Calculated properties

Crystal & Space group & Case & observed & Functional & Remark & Highest Γ-point phonon frequency [1/cm] \\
\hline
Al2SiS & I-42d & - & - & LDA & without LO-TO splitting & 472 \\
ordered In0.8Ga0.2As & R3m & - & In0.8Ga0.2As (alloy, F-43m): highest zone-centre phonon 250 cm⁻¹ (far-infrared reflectivity) & r2SCAN & without LO-TO splitting & 253 \\
InLu2N5Sc2 & R3m & - & - & PET-OMat-S (machine-learned potential) & without LO-TO splitting & 601 \\
AuPt5 & P4/mmm & biaxially strained by -1.2% in the (001) plane & - & HSE06 & without LO-TO splitting & 183 \\
1T-titanium disulfide & - & - & - & rVV10 & without LO-TO splitting & 349 \\
AsBa2KO5 & Immm & - & - & SevenNet-l3i5 (machine-learned potential) & without LO-TO splitting & 590 \\
SrBi2HfO6 & R3 & at 4 GPa & - & r2SCAN+D3(BJ) & without LO-TO splitting & 653 \\
ScTa5 & P-62m & - & - & PBEsol & without LO-TO splitting & 210 \\
BaCdCu2P2 & P-3m1 & on the lattice of BaMgCu2P2 & - & r2SCAN & without LO-TO splitting & 262 \\
Fr2AgScBr2Cl4 & I4/mmm & - & - & PBEsol & without LO-TO splitting & 280 \\
antiperovskite Mn3CuN & Pm-3m & - & - & PBEsol & not the ground state; without LO-TO splitting & 670 \\
Au3Se4V & P-43m & +1.5% (110) biaxial strain, out-of-plane dimension fixed & - & r2SCAN & without LO-TO splitting & 285 \\
CSSc2 & R3m & - & - & PBEsol & without LO-TO splitting & 539 \\
Al4AsNP2 & Cm & - & - & MACE-MPA-0 (machine-learned potential) & without LO-TO splitting & 598 \\
BaPt3 & R-3m & -4.5% uniaxial deformation along [11-20] & - & r2SCAN & without LO-TO splitting & 200 \\
P2Sc3Se2 & C2/m & - & - & SevenNet-l3i5 (machine-learned potential) & without LO-TO splitting & 322 \\
CSiSn2 & P3m1 & - & - & LDA & without LO-TO splitting & 550 \\
D03 Fe3Ga & Fm-3m & - & - & PBEsol & doubtful; without LO-TO splitting & 286 \\
Ga3NiSr & I4mm & - & - & PBEsol & without LO-TO splitting & 228 \\
ordered Si0.25Ge0.75 & R3m & biaxially strained by -1.5% in the (0001) plane & - & MACE-MPA-0 (machine-learned potential) & without LO-TO splitting & 345 \\
ordered Sc0.5Al0.5N & R3m & - & - & PET-OMAD-S (machine-learned potential) & without LO-TO splitting & 690 \\
CsGaH4 & F-43m & - & - & r2SCAN+D4 & without LO-TO splitting & 1852 \\
HITeTi & R3m & in the TiSeHI lattice & - & HSE06+D3 & without LO-TO splitting & 967 \\
AlAs6In6Sb & R3m & - & - & MACE-MPA-0 (machine-learned potential) & without LO-TO splitting & 319 \\